Simulation summary

Ag3Cu3Ga2 (#47) by r2SCAN+SOC => volume 14.6 Å³/atom
Zr5MnSb3 (#193), FM by DFT-PBEsol => volume 20.2 Å³/atom
MgAg2SnS4 (I222) by PET-OMAD-S (machine-learned potential) => volume 21.9 Å³/atom
Ca2CdO3 (#71) by TM => volume 13.6 Å³/atom
selenium trioxide (#63) by rev-vdW-DF2 => volume 19.4 Å³/atom; vs observed: SeO3 (P-421c): volume 15.32 Å³/atom (diffraction)
cesium tetrafluoroantimonate(III) (#5) by PET-MAD-S 1.6 (machine-learned potential) => volume 21.9 Å³/atom; vs observed: CsSbF4 (Pbam): volume 20.03 Å³/atom (diffraction)
Co4Cu (R-3m) by DFT-r2SCAN => volume 10.9 Å³/atom
LuOBiS2 (#129) by rev-vdW-DF2 => volume 21.0 Å³/atom
In2Sb2S3Te3 (P2/m) by BEEF-vdW => volume 29.5 Å³/atom
Mg3PbH2 (#63) by r2SCAN+SOC => volume 15.9 Å³/atom
AlSc2InN4 (#10) by DFT-PBEsol => volume 10.9 Å³/atom
ordered AlP0.8As0.2 (#166) by DFT-HSE06 => volume 16.4 Å³/atom
Sc3GaO (Pmmm) by DFT-r2SCAN => volume 16.8 Å³/atom
SrCa3Co2Ag2N2 (#69) by SevenNet-0 (machine-learned potential) => volume 19.6 Å³/atom
Y2BiO2 (#139) by MACE-MPA-0 (machine-learned potential) => volume 20.5 Å³/atom
Sr2GaP2O8F2 (#14), +0.75% biaxial strain parallel to (001) by PET-OMAD-S+D3(BJ) (machine-learned potential) => volume 12.6 Å³/atom
Sc5Ga4 (#12) by r2SCAN+SOC => volume 19.6 Å³/atom
selenium (#63) by r2SCAN+D3(BJ) => volume 29.3 Å³/atom; vs observed: Se (P21/c): volume 28.47 Å³/atom (173 K, diffraction)
Ca2RuNbO6 (#12) by MACE-MPA-0 (machine-learned potential) => volume 12.3 Å³/atom
MnCo4Te6 (R-3), -3% biaxial strain in the (0001) plane by DFT-r2SCAN (remark: not the ground state; doubtful) => volume 20.1 Å³/atom
CsLiHgTe2 (#119) by DFT (LDA) => volume 30.8 Å³/atom
Pt3Al (Pm-3m), +0.8% biaxial strain in the (110) plane by MEAM (force field) => volume 14.6 Å³/atom
IrNi2Si4 (#166) by DFT-r2SCAN => volume 13.5 Å³/atom
NiPt3Si8 (#221), +2.4% biaxial strain parallel to (110) by PET-OMAD-S (machine-learned potential) => volume 15.4 Å³/atom